DFT results

GGA-PBEsol gives MoW₂O₉ (Cmmm, #65) a min. optical phonon freq. at Γ (imag. as negative) of -392.2 1/cm.

GGA-PBE gives GaAlN2 (P3m1) (+1% biaxial strain in the (0001) plane) a cell volume per atom of 11.4 Å³ per atom.

GGA-PBEsol predicts that MgKP (P4/nmm, #129) (biaxial ε_∥ = -1.5%, (110) plane) has an out-of-plane strain normal to (110) of 0.652 %.

PET-MAD-S 1.6 (machine-learned potential) gives Ru₃Hf₃As₂P (P6̄, #174) a cell volume per atom of 15.7 Å³ per atom.

Vashishta (force field) predicts that α-cristobalite SiO₂ (P4₁2₁2, #92) (+2% axial strain in the [110] direction) has a strain energy per atom of 0.862 meV atom⁻¹ and an applied uniaxial stress (σ > 0 for tension) of 1.007 GPa.

optB86b-vdW gives ScMgSe₂I (I4̄m2, #119) a min. optical phonon freq. at Γ (imag. as negative) of 35.32 1/cm.

WC gives rutile TaO2 (P42/mnm) a density of states within about 0.2 eV of the Fermi energy of 0.395 states/eV per atom.

GGA-PBE predicts that A15 AuNb₃ has a cell volume per atom of 17.9 Å³ per atom. Experimentally, it has a volume of 17.73 Å³/atom (diffraction).